## HgCd3Se4 (R3m)
HSE06 results
average volume per atom: 29.2 Å^3/atom

## CO$_2$ (carbon dioxide) (P4$_2$/mnm, tetragonal), under an applied pressure of 2 GPa
CAM-B3LYP results
theoretical direct band gap: 12.20 eV

## Zr$_3$S$_4$Te$_2$ (P3m1, trigonal), under an applied pressure of 3 GPa
rev-vdW-DF2 results
average volume per atom: 23.2 Å^3/atom

## Ir$_4$FeRu (Pmmm, orthorhombic)
PBEsol+DMFT results
theoretical bandgap: 0.00 eV

## rock-salt GaN (Fm-3m)
GFN1-xTB (tight binding) results
average volume per atom: 11.0 Å^3/atom
experimental value: GaN (P63mc): volume = 11.52 Å³/atom (diffraction)

## C$_4$H$_{12}$Br$_4$FeP (F-43m, cubic), (001) plane strained biaxially by +1%
r2SCAN+D3(BJ) results
wavenumber of the lowest-lying optical phonon at the Brillouin zone centre (negative if imaginary): 35.98 1/cm

## Ga$_2$PtSrSi (I4mm, tetragonal), under an applied pressure of 2.5 GPa
r2SCAN results
average volume per atom: 19.3 Å^3/atom

## CoPtFeMn (Imm2, orthorhombic)
PBEsol results
density: 12.77 g/cm3
mean NN distance: 2.533 Å
cell parameter a: 3.584 Å
cell parameter along the b axis: 3.630 Å
c-axis lattice parameter: 7.290 Å
average of the 12 shortest interatomic distances from the Co site: 2.560 Å

## 2H-aluminum phosphide, (0001) plane strained biaxially by -1.5%
PBEsol results
average volume per atom: 20.0 Å^3/atom

## NiCeGe (P6$_3$/mmc, hexagonal)
PBEsol results
remark: doubtful: the gap is so narrow that the bands may be crossed or inverted
theoretical direct band gap: 0.114 eV

## 1T-niobium disulfide, under an applied pressure of 1.5 GPa
HLE17 results
density of states within about 0.2 eV of the Fermi energy: 0.678 states/eV per atom
avg. Fermi velocity v$_F$: 3.889 10⁵ m/s

## LuSiO (R-3m), +3.38% shear strain between [11-20] and [1-100]
SevenNet-l3i5 (machine-learned potential) results
E(ε) − E(0): 2.480 meV atom⁻¹
shearing stress (τ): 1.476 GPa

## Cu$_5$NiRu$_2$ (C2/m, monoclinic), under an applied pressure of 20 GPa
v2-sregTM results
density of states within about 0.2 eV of the Fermi energy: 0.757 states/eV per atom

## MoCrB$_4$ (P6/mmm, hexagonal)
PET-OMat-S (machine-learned potential) results
average volume per atom: 8.2 Å^3/atom

## TeI4 (I41/amd), +2.4% biaxial strain in the (001) plane, other dimensions held
rev-vdW-DF2 results
theoretical bandgap: 1.47 eV

## C$_{10}$H$_6$Ga$_2$F$_4$N$_4$ (C2/m, monoclinic), +3% strain along [001], no Poisson relaxation
HSE06+D3(BJ) results
theoretical direct band gap: 5.064 eV

## RhTa$_5$ (Cmmm, orthorhombic)
HSE06 results
theoretical bandgap: 0.00 eV

## Al$_4$Ni$_2$PtW (R3m, rhombohedral)
HSE06 results
density of states within about 0.2 eV of the Fermi energy: 0.396 states/eV per atom

## Nb2Ru (I4/mmm)
RPA@r2SCAN results
enthalpy of formation: -0.21 eV per atom

## Pb$_4$Fe$_3$Mn (R3, rhombohedral)
PET-OMat-S (machine-learned potential) results
C11: 26.25 GPa
C12: 89.21 GPa
C13: 45.08 GPa
C33: 109.7 GPa
C44: -13.38 GPa

## Cr$_2$La$_2$C$_3$ (C2/m, monoclinic)
r2SCAN results
density: 6.704 g/cm3
mean NN distance: 2.114 Å
cell parameter a: 10.43 Å
cell parameter along the b axis: 3.510 Å
c-axis lattice parameter: 6.669 Å
β (conventional cell): 122.0 degrees

## Ga$_2$Cu$_5$ZnCa$_4$ (Amm2, orthorhombic)
PBEsol results
density of states within about 0.4 eV of the Fermi energy: 0.442 states/eV per atom

## FeHf$_3$Sc$_2$ (P6$_3$/mmc, hexagonal)
LDA results
density of states within about 0.4 eV of the Fermi energy: 1.470 states/eV per atom

## TiZrHfN$_3$ (P2$_1$/m, monoclinic)
LAK results
remark: doubtful: it includes the strain energy of another functional's geometry
enthalpy of formation: -1.80 eV per atom